TiSe2 (titanium selenide) [R-3m], at 8 GPa by r²SCAN+D3(BJ) → calculated electronic band gap 0.00 eV [experiment: TiSe2 (1T, normal (undistorted) phase, P-3m1) at ambient pressure: band gap 0.08 eV (single crystal, ARPES)]
Ba9Te2SeC9 [P-62m] by HSE → calculated electronic band gap 1.43 eV
Ge3SnSe2Te2 [P4mm], -1.6% uniaxial strain along [110] by r²SCAN → calculated electronic band gap 0.35 eV
AuVS2 [R-3m] by AM05 → calculated electronic band gap 0.00 eV
Ta2Co intermetallic [I4/mcm], +3% uniaxial strain along [110] by r²SCAN → calculated electronic band gap 0.00 eV [experiment: unstrained Ta2Co (C16, I4/mcm): band gap 0 eV (a metal, no gap)]
C22H2F10O2Se3 [P-1] by HISS → calculated electronic band gap 2.47 eV
Co2Pt2Cu3 intermetallic [C2/m], +1.5% biaxial strain in the (001) plane, other dimensions held by HSE → calculated electronic band gap 0.00 eV
double perovskite Ba2YSbO6 [Fm-3m] by GW (G0W0@r²SCAN) → calculated electronic band gap 6.22 eV
NbMoSe4 (niobium molybdenum selenide) [Cmm2] by HSE → calculated electronic band gap 0.00 eV
Cu2In3Bi2 intermetallic [C2/m] by HSE → calculated electronic band gap 0.00 eV
FePd4 intermetallic [I4/m], spins 120° spiral by AM05 → calculated electronic band gap 0.00 eV
Mg2AlSi2 (magnesium aluminum silicide) [Immm], +0.8% uniaxial strain along [010] by LDA → calculated electronic band gap 0.00 eV
chalcopyrite ZnSiAs2, -1.2% biaxial strain in the (110) plane by HSEsol → calculated electronic band gap 1.60 eV [experiment: unstrained ZnSiAs2 (chalcopyrite, I-42d): band gap 1.7 eV (298 K)]
CsKTeSe [P3m1] by WC → calculated electronic band gap 0.64 eV
BaCa3Mg4P4H4 [I4mm] by HSE → calculated electronic band gap 1.82 eV
Na2AgTlF6 (sodium silver thallium fluoride) [R3], at 5 GPa by GGA-PBEsol → calculated electronic band gap 0.74 eV
NbW3Ni4Ge4 (niobium tungsten nickel germanide) [Pm] by HSE03+SOC → calculated electronic band gap 0.00 eV
SrPtBr6 [R-3] by HSE → calculated electronic band gap 2.52 eV
TiPt2Al5 intermetallic [I4/mmm], +2.4% uniaxial strain along [100] by r²SCAN → calculated electronic band gap 0.00 eV
NbW5Mo2 intermetallic [P4_2/mmc] by r²SCAN → calculated electronic band gap 0.00 eV
SrGe2Te3 [Immm] by HSE → calculated electronic band gap 1.18 eV
Cu2ZnGaTe4 (copper zinc gallium telluride) [I-4], +1% uniaxial strain along [100] by r²SCAN+SOC → calculated electronic band gap 0.00 eV
AgCuHgGeSe4 [Aem2] by HSE → calculated electronic band gap 0.00 eV
Hf2O [P42/mnm] by HISS → calculated electronic band gap 0.00 eV